Simulation summary

LDA gives CsRbLi₂S₂ (No. 99) a volume of 22.7 Å³/atom. r²SCANh predicts that Pb2Sn2HgS5 (Cm) has a volume of 25.9 Å³/atom. HSE03 gives Rb₃YI₆ (No. 148) a volume of 52.4 Å³/atom. vdW-DF3-opt2 predicts that Ca2CdSe3 (Immm) has a volume of 26.4 Å³/atom. HSE06 gives ScInS2 (R3m) (-2.4% biaxial strain in the (0001) plane) a volume of 21.9 Å³/atom. r2SCAN predicts that Al4CN2O (I-42m) has a volume of 10.8 Å³/atom. PET-OMat-S (machine-learned potential) gives LiF (Fm-3m) (+0.8% biaxial strain in the (110) plane) a volume of 8.5 Å³/atom. Measurements on unstrained LiF (Fm-3m) find a volume of 8.17 Å³/atom (diffraction). PBEsol gives YHfSb (No. 129) a volume of 24.2 Å³/atom. HSE06 gives Mg2CdHg4S7 (R3m) (+1.5% biaxial strain in the (0001) plane) a volume of 25.4 Å³/atom. HSE06+D3 gives YTeBr (No. 59) ((001) biaxial strain, ε = -1%) a volume of 34.9 Å³/atom. r²SCAN+rVV10 predicts that PoGa₂S₄ (No. 87) has a volume of 23.7 Å³/atom. r²SCAN+rVV10 gives ZrV₄Mo (No. 216) a volume of 15.2 Å³/atom.